| Crystal | Space group | experiment | Theory | Remark | Result |
|---|---|---|---|---|---|
| orthorhombic barium iodide | - | formation enthalpy = -602 kJ/mol (298 K) | AM05 | - | energy of formation -1.78 eV/atom |
| Heusler Co2FeGa | - | volume = 11.80 Å³/atom (diffraction) | rVV10 | - | volume 11.9 Å³/atom |
| ordered Ba0.9Sr0.1TiO3 | #75 | - | r²SCAN+D3 | of the electrons alone, at long wavelengths | refractive index 2.36; birefringence 0.125 |
| bcc cesium | - | volume = 110.45 Å³/atom (5 K, diffraction) | PBE0 | - | volume 122.1 Å³/atom |